DFT results

* CdSnS₂ (R3m): PBE+D3(BJ) (remark: without LO-TO splitting) highest optical phonon frequency at Γ 297 1/cm
* Y3InN4 (R-3m): MACE-MPA-0 (machine-learned potential) (remark: without LO-TO splitting) highest optical phonon frequency at Γ 522 1/cm
* PbTi2NbO6 (R32): SevenNet-0 (machine-learned potential) (remark: without LO-TO splitting) highest optical phonon frequency at Γ 583 1/cm
* BaSrSn₆ (Fm3̄m): PET-MAD-S 1.6 (machine-learned potential) (remark: without LO-TO splitting) highest optical phonon frequency at Γ 143 1/cm
* CaCdGeP2 (P63mc), +2% uniaxial strain along [11-20], other dimensions held: DFT-PBEsol (remark: without LO-TO splitting) highest optical phonon frequency at Γ 297 1/cm
* zinc(II) oxide (ZnO) (F4̄3m), (111) in-plane biaxial strain of +2%, no out-of-plane cell relaxation: DFT-PBE (remark: without LO-TO splitting) highest optical phonon frequency at Γ 337 1/cm [expt.: ZnO (P63mc): highest zone-centre phonon 552 cm⁻¹ (the silent B1 mode, at 10 K, by inelastic neutron scattering, on a single crystal)]
* hafnium orthosilicate (HfSiO₄) (F4̄3m), -1% (111) biaxial strain: DFT-PBE (remark: without LO-TO splitting) highest optical phonon frequency at Γ 1069 1/cm [expt.: unstrained HfSiO4 (I41/amd): highest zone-centre phonon 1018 cm⁻¹ (Raman spectroscopy)]
* InGaAl2Sb4 (Pmm2): DFT-PBEsol (remark: without LO-TO splitting) highest optical phonon frequency at Γ 316 1/cm
* L12 ZrIr₃ (Pm3̄m), (001) in-plane biaxial strain of +1%, no out-of-plane cell relaxation: DFT-PBE (remark: doubtful: differences from other cells or methods may come from unequal k-meshes, smearings or other settings; without LO-TO splitting) highest optical phonon frequency at Γ 191 1/cm
* Fe₃Ge (Pm3̄m): BLYP (remark: without LO-TO splitting) highest optical phonon frequency at Γ 279 1/cm
* FeCo4Ni3 (P-4m2): MEAM (force field) (remark: without LO-TO splitting) highest optical phonon frequency at Γ 306 1/cm
* Sn₂GeSi₅ (Pmm2): PET-OMAD-S (machine-learned potential) (remark: without LO-TO splitting) highest optical phonon frequency at Γ 462 1/cm
* MoMnO4 (Cmmm): PET-OMat-S (machine-learned potential) (remark: doubtful: it relaxed to a cell whose proportions differ from the given one's by over 8%; without LO-TO splitting) highest optical phonon frequency at Γ 729 1/cm [expt.: MoMnO4 (C2/m): highest zone-centre phonon 944 cm⁻¹ (powder, Raman spectroscopy)]
* chalcopyrite lithium gallium telluride: PET-OMat-S+D3(BJ) (machine-learned potential) (remark: without LO-TO splitting) highest optical phonon frequency at Γ 343 1/cm [expt.: highest zone-centre phonon 340 cm⁻¹ (Raman and infrared spectra)]
* SnSi3 (P3m1), +2.4% uniaxial strain along [1-100]: DFT (LDA) (remark: without LO-TO splitting) highest optical phonon frequency at Γ 465 1/cm
* WMo₂ReSe₈ (Pmm2): GFN1-xTB (tight binding) (remark: doubtful: it relaxed to a cell whose proportions differ from the given one's by over 8%; without LO-TO splitting) highest optical phonon frequency at Γ 298 1/cm
* scandia (Sc₂O₃) (R3̄c), ε = -3% along [11̄00], all other strain components zero: DFT-r2SCAN (remark: without LO-TO splitting) highest optical phonon frequency at Γ 678 1/cm [expt.: unstrained Sc2O3 (Ia-3): highest zone-centre phonon 669 cm⁻¹ (powder, Raman)]
* Ga₂AlSbAs₂ (Cm): PET-OMat-S (machine-learned potential) (remark: without LO-TO splitting) highest optical phonon frequency at Γ 338 1/cm
* CsCa₂Nb₃O₁₀ (P4/mmm): DFT-PBE (remark: without LO-TO splitting) highest optical phonon frequency at Γ 904 1/cm
* Fe₂CoPd (P6̄m2): EAM (force field) (remark: without LO-TO splitting) highest optical phonon frequency at Γ 279 1/cm
* ZnSiPAs (R3m): PET-OMat-S (machine-learned potential) (remark: without LO-TO splitting) highest optical phonon frequency at Γ 418 1/cm
* Sr₂HfPbO₆ (P4/mmm): MACE-MPA-0+D3(BJ) (machine-learned potential) (remark: without LO-TO splitting) highest optical phonon frequency at Γ 736 1/cm
* lithium aluminum chloride (LiAlCl₄), two-dimensional structure, lattice parameters set to LiGaCl₄ values: SevenNet-l3i5 (machine-learned potential) (remark: without LO-TO splitting) highest optical phonon frequency at Γ 455 1/cm
* B2 PdAl (Pm3̄m), 20 GPa: revPBE (remark: without LO-TO splitting) highest optical phonon frequency at Γ 284 1/cm